First-principles data

Within PBEsol, an indium-on-tin substitution (In_Sn) in Tl₂Sn₂S₃ (#15) (1 in 8) (remark: doubtful) is found to have a net spin magnetisation per cell of 0.444 μB and a highest spin moment of any atom of 0.077 μB.
Pt₃AuZn₂ (#123) was studied in PBEsol, where its DOS within ~0.2 eV of EF equals 0.324 states/eV per atom, its shear modulus (VRH average) equals 56.54 GPa, its E_Hill equals 155.7 GPa, its elastic stiffness c11 equals 311.1 GPa, its elastic stiffness c12 equals 136.5 GPa and its elastic stiffness c13 equals 193.1 GPa.
Fe₃Co₂Ga (#12) was studied in PBEsol, where its magnetization M equals 1.65 μB per atom.
MoW3S4Se4 (Pm) was studied in B3PW91, where its theoretical band gap Eg equals 1.98 eV.
A neutral Ti vacancy (next to 3 Cu and 5 Ru) in Ti2Ta2Ru3Cu (R3m) (32-atom cell, from the pure elements) was studied in PET-OMat-S (machine-learned potential), where its E_f equals 1.80 eV.
Within PBEsol, Ta₂Nb₂AsP₇ (#1) is found to have a shear modulus (VRH average) of 112.7 GPa, an E_Hill of 276.0 GPa, a highest Γ-point phonon frequency of the simulation cell of 427.6 1/cm, a ΔE_mix vs. Cm TaNbAs₄ and Cm TaNbP₄ of 8.022 meV/atom, a VRH Poisson's ratio of 0.225 and a polycrystalline longitudinal sound velocity of 6.582 km s⁻¹.
A neutral O vacancy (site 3 of 5) in AgBiW2O8 (C2/m) (24-atom cell) was studied in PBEsol, where its average outward relaxation of the first-neighbor shell around the defect equals 0.124 angstrom and its maximum atomic displacement in the host lattice equals 0.830 angstrom.
S substituting for I (next to 1 Li and 2 Sc) in LiScI4 (C2/m) (1 in 24) was studied in HSE06+D3(BJ), where its theoretical max. energy gap near EF equals 2.305 eV.
An atomically thin sheet of BiSb₃Se₄Te₂ (#8) (3 layers) was studied in r²SCAN+D3(BJ) (remark: doubtful), where its E_vac − E_VBM equals 5.50 eV.
The (100) surface of MoGeSi (P4/nmm) (13.6 Å film) was studied in PBEsol, where its specific surface energy equals 2.22 J m-2.
Within r²SCAN+rVV10, Bi substituting for Te in NbMoSe3Te (P-3m1) (1 in 6) is found to have a DOS within ~0.4 eV of EF of 0.419 states/eV per atom.
Within rMS-RPBEl, Mo substituting for Fe in L12 Ni3Fe (Pm-3m) (1 in 8) is found to have a DOS within ~0.4 eV of EF of 0.745 states/eV per atom, a spin polarization near the Fermi level of -50.10 %, a net spin magnetisation per cell of 36.35 μB and a highest spin moment of any atom of 3.155 μB.
SbGaO₂Se (#99) was studied in MACE-MPA-0 (machine-learned potential), where its elastic stiffness c11 equals 126.9 GPa, its elastic stiffness c12 equals 94.94 GPa, its elastic stiffness c13 equals 45.10 GPa, its elastic stiffness c33 equals 120.2 GPa and its elastic stiffness c44 equals -2.32 GPa.
Na substituting for As in Ag3AsO4 (P-43n) (1 in 4) was studied in HSE06, where its DOS within ~0.4 eV of EF equals 0.316 states/eV per atom.
Within PBEsol, TiIrRh (#13) is found to have an atomic volume of 14.2 Å^3/atom.
Within HSE06, Ca₅In₂ (#15) is found to have a DOS within ~0.4 eV of EF of 0.467 states/eV per atom.
A fluorine-on-oxygen substitution (F_O) (4-fold site) in M-type GdTaO₄ (#15) (12.5% F) was studied in PBEsol, where its lattice constant a equals 6.945 angstrom, its unit-cell parameter b equals 11.10 angstrom, its unit cell dimension c equals 5.102 angstrom, its mean distance between the dopant and the closest atom equals 2.131 angstrom and its volume change per atom equals 2.553 %.
Within HSE06, a neutral manganese vacancy defect (Vac_Mn) (site 2 of 2) in SrMnBi₂ (#5) (32-atom cell) (remark: doubtful) is found to have a net spin magnetisation per cell of 3 μB.
the YNi₂In (101̄0) surface (#194) (7.5 Å film) was studied in HSE06 (remark: doubtful: it includes the strain energy of another functional's geometry), where its specific surface energy equals 1.59 J m-2.
the KAuCl₂ (100) surface (#12) (12.2 Å film) was studied in HSE06, where its theoretical min. direct gap equals 5.081 eV.
the YAsO (100) surface (#44) (9.8 Å film) was studied in HSE06 (remark: doubtful: it includes the strain energy of another functional's geometry), where its specific surface energy equals 1.00 J m-2.
The (100) surface of Ir8Ni3 (C2/m) (8.1 Å film) was studied in optB88-vdW, where its theoretical band gap Eg equals 0.00 eV.
B20 NiSi (P213) was studied in HSE06, where its theoretical band gap Eg equals 0.00 eV. When NiSi (Pnma) is measured, the band gap is 0 eV (a metal, no gap).
Na₂Al₂SSe₃ (#5) was studied in HSE06, where its lattice constant a equals 11.48 angstrom, its unit-cell parameter b equals 6.533 angstrom and its unit cell dimension c equals 6.455 angstrom.
Within MACE-MPA-0 (machine-learned potential), the Mg₅Ga₂ (001) surface (#15) (11.3 Å film) is found to have a specific surface energy of 0.67 J m-2.
Within PBEsol+DMFT, NiTeBr (#2) is found to have a theoretical band gap Eg of 0.00 eV.
Fe₂Ir (#12) was studied in r²SCAN, where its atomic volume equals 12.9 Å^3/atom.
oP10-FeB₄ was studied in r²SCAN, where its DOS within ~0.4 eV of EF equals 0.332 states/eV per atom.
Within AM05, As substituting for Si in sillimanite (Al2SiO5) (Pnma) (1 in 4) is found to have a theoretical max. energy gap near EF of 2.160 eV and a theoretical highest occupied to lowest unoccupied eigenvalue gap of 0.189 eV. In experiments on undoped Al2SiO5 (Pnma), the band gap is 9.1 eV (single crystal, XPS valence edge plus core-level electron energy loss onset).
Within PBEsol, a cadmium-on-indium substitution (Cd_In) in CuAu-ordered CuInS₂ (1 in 8) is found to have a substitution energy E_sub of 0.28 eV.
the Ti₆CoCu (100) surface (#139) (10.5 Å film) was studied in PET-OMat-S (machine-learned potential), where its specific surface energy equals 1.59 J m-2.
Within r²SCAN, the Hf₃ZrIn₃ (0001) surface (#176) (10.0 Å film) is found to have a mean nearest-neighbor separation of 2.979 angstrom, a height difference between the highest and lowest nuclei in the film of 7.752 angstrom and a minimum distance between any two atoms of 2.915 angstrom.